formula & space group & system & method & result & observed \\
\hline
tetragonal Ge2Sn2Se3S & I4/mmm & at 1 GPa & r2SCAN & unit-cell parameter a 5.769 Å; lattice parameter c 11.46 Å; D_calc 5.677 g/cm³; mean NN distance 2.837 Å; average Ge-site bond length (6 nearest neighbors) 2.878 Å & - \\
B2 PdTi & - & - & PBEsol & unit-cell parameter a 3.134 Å; D_calc 8.325 g/cm³; mean NN distance 2.714 Å & a = 3.18 Å (diffraction) \\
SnO (tin(II) oxide) & - & atomically thin sheet & LDA & unit-cell parameter a 3.739 Å; mean NN distance 2.205 Å; separation of the outermost nuclei along the surface normal 2.340 Å & - \\
monoclinic Ni3Gd4C5 & C2/m & - & PBE+U & unit-cell parameter a 11.47 Å; b lattice parameter 3.722 Å; lattice parameter c 9.348 Å; lattice angle β of the conventional cell 113.5 ° & - \\